Computed values

formula; symmetry; system; theory; net moment [μB/atom]; measured
CrPdP; No. 189; uud state; OFR2; 0.34; -
CsCl-type TiAu; -; at 5 gigapascals; MS0; 0.54; -
Ti₃VRu₂Si₄; No. 38; uniaxially strained by +1.5% along [010]; r²SCAN; 0.12; -
Fe₃Sn; No. 194; uniaxially strained by -0.5% along [11̄00]; AM05; 1.65; Fe3Sn (P63/mmc): net moment = 1.7 μB/atom (at 2 K, by SQUID magnetometry, on a single crystal)
Cu₂Ni₂TeO₆; No. 12; -; GGA-PBEsol; 0.35; -
NaPuCO5; P63/mmc; +3.6% biaxial strain in the (11-20) plane; r²SCAN; 0.38; -
Mn3Co13; Cmm2; -; r²SCAN; 1.87; -
RuCo₃Ag; No. 160; lattice parameters set to RuCo₃Cu values; r²SCAN; 1.18; -